DFT results

1. Cs3RbBr2I2 in R-3m, no. 166: PET-MAD-S 1.6 (machine-learned potential) Voigt–Reuss–Hill shear modulus 5.00 GPa, polycrystalline Young's modulus (Hill) 12.83 GPa, elastic stiffness c11 16.39 GPa, elastic stiffness c12 4.73 GPa, elastic stiffness c13 8.41 GPa, elastic stiffness c33 12.19 GPa
2. Al6As2PSb3 in P31m, no. 157: DFT-PBE Voigt–Reuss–Hill shear modulus 33.12 GPa, polycrystalline Young's modulus (Hill) 83.42 GPa, highest Γ-point phonon frequency of the simulation cell 389.2 cm-1, energy of mixing ΔE_mix (reference states: Al2AsSb and Al2PSb, both in space group P3m1) -1.120 meV/atom
3. Mg4Zn4Te7Se in Pm, no. 6: PET-OMat-S+D3(BJ) (machine-learned potential) Voigt–Reuss–Hill shear modulus 13.97 GPa, polycrystalline Young's modulus (Hill) 37.77 GPa, highest Γ-point phonon frequency of the simulation cell 299.3 cm-1, energy of mixing ΔE_mix (reference states: MgZnSe2 and MgZnTe2, both in space group P3m1) 25.39 meV/atom
4. Ti3WCN in Imm2: PET-OMat-S (machine-learned potential) Voigt–Reuss–Hill shear modulus 71.95 GPa, polycrystalline Young's modulus (Hill) 191.2 GPa
5. diamond-cubic Ge in Fd-3m, no. 227: MACE-MPA-0 (machine-learned potential) Voigt–Reuss–Hill shear modulus 42.88 GPa, polycrystalline Young's modulus (Hill) 107.8 GPa, elastic stiffness c11 113.8 GPa, elastic stiffness c12 53.97 GPa, elastic stiffness c44 54.61 GPa, Poisson's ratio (Voigt–Reuss–Hill average) 0.257 [observed: shear modulus = 54.8 GPa, Young's modulus = 131.6 GPa (isotropic aggregate from single-crystal data), C11 = 128.5 GPa, C12 = 48.3 GPa (single crystal, 298 K), C44 = 67 GPa (cubic, single crystal, 298 K, adiabatic), Poisson's ratio = 0.27 (298 K)]
6. FePtPd2Ni2 in C2, no. 5: EAM (force field) Voigt–Reuss–Hill shear modulus 54.86 GPa, polycrystalline Young's modulus (Hill) 149.8 GPa, Poisson's ratio (Voigt–Reuss–Hill average) 0.365, polycrystalline longitudinal elastic wave velocity vl 4.561 km s⁻¹, shear sound speed (polycrystalline) 2.100 km s⁻¹, Debye temperature ΘD from the average sound velocity 300.1 K
7. Cd4Mg2Zn2Se3Te5 in Pm, no. 6: PET-OMat-S (machine-learned potential) Voigt–Reuss–Hill shear modulus 15.38 GPa, polycrystalline Young's modulus (Hill) 40.78 GPa, highest Γ-point phonon frequency of the simulation cell 272.7 cm-1, energy of mixing ΔE_mix (reference states: Cd4Zn4Se3Te5 and Cd4Mg4Se3Te5, both in space group Pm) 13.23 meV/atom, Poisson's ratio (Voigt–Reuss–Hill average) 0.326, polycrystalline longitudinal elastic wave velocity vl 3.469 km s⁻¹
8. InGaN2 in P-4m2: GFN1-xTB (tight binding) Voigt–Reuss–Hill shear modulus 39.79 GPa, polycrystalline Young's modulus (Hill) 103.7 GPa, energy of mixing ΔE_mix (reference states: InN and GaN, both in space group F-43m) -63.43 meV/atom, Poisson's ratio (Voigt–Reuss–Hill average) 0.302, polycrystalline longitudinal elastic wave velocity vl 4.860 km s⁻¹, shear sound speed (polycrystalline) 2.586 km s⁻¹
9. CoPtNi in Imm2: EAM (force field) Voigt–Reuss–Hill shear modulus 56.78 GPa, polycrystalline Young's modulus (Hill) 155.9 GPa
10. PtInGa in F-43m, no. 216: PET-OMat-S (machine-learned potential) Voigt–Reuss–Hill shear modulus 21.41 GPa, polycrystalline Young's modulus (Hill) 59.26 GPa, elastic stiffness c11 114.0 GPa, elastic stiffness c12 70.65 GPa, elastic stiffness c44 21.23 GPa, Poisson's ratio (Voigt–Reuss–Hill average) 0.384
11. HfZr2SnO8 in P-1, no. 2: SevenNet-l3i5 (machine-learned potential) Voigt–Reuss–Hill shear modulus 85.21 GPa, polycrystalline Young's modulus (Hill) 223.3 GPa, highest Γ-point phonon frequency of the simulation cell 741.1 cm-1, energy of mixing ΔE_mix (reference states: HfZr3O8 and HfSn3O8, both in space group C2/m) 8.638 meV/atom
12. SiC7 in P-43m: WC Voigt–Reuss–Hill shear modulus 337.0 GPa, polycrystalline Young's modulus (Hill) 758.7 GPa, ΔH_mix from the Fd-3m end members C and Si 406.8 meV/atom, Poisson's ratio (Voigt–Reuss–Hill average) 0.126, Vickers hardness (empirical model) 50.89 GPa, polycrystalline longitudinal elastic wave velocity vl 15.32 km s⁻¹
13. TiNiSi4 in P4/mmm: MACE-MPA-0 (machine-learned potential) Voigt–Reuss–Hill shear modulus 71.28 GPa, polycrystalline Young's modulus (Hill) 181.9 GPa, elastic stiffness c11 214.3 GPa, elastic stiffness c12 75.09 GPa, elastic stiffness c13 107.1 GPa, elastic stiffness c33 212.2 GPa
14. GaAl4P2Sb3 in R3m, no. 160: SevenNet-l3i5 (machine-learned potential) Voigt–Reuss–Hill shear modulus 25.17 GPa, polycrystalline Young's modulus (Hill) 65.54 GPa, elastic stiffness c11 89.87 GPa, elastic stiffness c12 36.16 GPa, elastic stiffness c13 35.89 GPa, elastic stiffness c33 101.2 GPa
15. FeCo2Pt in Pmmm, no. 47: EAM (force field) Voigt–Reuss–Hill shear modulus 47.56 GPa, polycrystalline Young's modulus (Hill) 131.1 GPa, Poisson's ratio (Voigt–Reuss–Hill average) 0.378, polycrystalline longitudinal elastic wave velocity vl 4.325 km s⁻¹, shear sound speed (polycrystalline) 1.915 km s⁻¹, Debye temperature ΘD from the average sound velocity 282.6 K
16. CaMg3H8 in Immm, no. 71: DFT-PBEsol Voigt–Reuss–Hill shear modulus 20.83 GPa, polycrystalline Young's modulus (Hill) 54.39 GPa, energy of mixing ΔE_mix (reference states: MgH2 and CaH2, both in space group P42/mnm) 12.66 meV/atom, Poisson's ratio (Voigt–Reuss–Hill average) 0.305, polycrystalline longitudinal elastic wave velocity vl 7.060 km s⁻¹, shear sound speed (polycrystalline) 3.737 km s⁻¹
17. Sr6SnPbO2 in Fm-3m: DFT-PBE (remark: doubtful) Voigt–Reuss–Hill shear modulus 33.96 GPa, polycrystalline Young's modulus (Hill) 80.61 GPa, Poisson's ratio (Voigt–Reuss–Hill average) 0.187, polycrystalline longitudinal elastic wave velocity vl 4.105 km s⁻¹, shear sound speed (polycrystalline) 2.548 km s⁻¹, Debye temperature ΘD from the average sound velocity 275.2 K
18. TiCoNi2Al2 in P3m1, no. 156: SevenNet-0 (machine-learned potential) Voigt–Reuss–Hill shear modulus 41.27 GPa, polycrystalline Young's modulus (Hill) 114.8 GPa, elastic stiffness c11 249.8 GPa, elastic stiffness c12 153.5 GPa, elastic stiffness c13 122.9 GPa, elastic stiffness c33 273.5 GPa
19. Sn4S5Se3 in R3m: PET-OMat-S (machine-learned potential) Voigt–Reuss–Hill shear modulus 24.23 GPa, polycrystalline Young's modulus (Hill) 59.40 GPa, elastic stiffness c11 71.99 GPa, elastic stiffness c12 21.07 GPa, elastic stiffness c13 15.38 GPa, elastic stiffness c33 77.45 GPa
20. ordered W0.5Mo0.5Ni2 in C2/m, no. 12: PET-OMat-S (machine-learned potential) Voigt–Reuss–Hill shear modulus 101.4 GPa, polycrystalline Young's modulus (Hill) 265.3 GPa
21. In3AlGaP5 in Cm, no. 8: PET-MAD-S 1.6 (machine-learned potential) Voigt–Reuss–Hill shear modulus 36.89 GPa, polycrystalline Young's modulus (Hill) 94.00 GPa, highest Γ-point phonon frequency of the simulation cell 419.2 cm-1, energy of mixing ΔE_mix (reference states: In3Al2P5 and In3Ga2P5, both in space group Imm2) 0.284 meV/atom, Poisson's ratio (Voigt–Reuss–Hill average) 0.274, Vickers hardness (empirical model) 5.570 GPa
22. ZrNb2CN2 in I4/mmm, no. 139: MACE-MPA-0 (machine-learned potential) Voigt–Reuss–Hill shear modulus 58.43 GPa, polycrystalline Young's modulus (Hill) 164.3 GPa, elastic stiffness c11 445.3 GPa, elastic stiffness c12 270.2 GPa, elastic stiffness c13 159.0 GPa, elastic stiffness c33 553.5 GPa
23. ordered Zr0.5Ti0.5Si in P2_1/m, no. 11: MACE-MPA-0 (machine-learned potential) Voigt–Reuss–Hill shear modulus 93.91 GPa, polycrystalline Young's modulus (Hill) 233.0 GPa
24. CdMg3SeTe3 in Pmm2, no. 25: PET-MAD-S 1.6 (machine-learned potential) Voigt–Reuss–Hill shear modulus 13.56 GPa, polycrystalline Young's modulus (Hill) 36.36 GPa, Poisson's ratio (Voigt–Reuss–Hill average) 0.341, polycrystalline longitudinal elastic wave velocity vl 3.672 km s⁻¹, shear sound speed (polycrystalline) 1.804 km s⁻¹, Debye temperature ΘD from the average sound velocity 189.5 K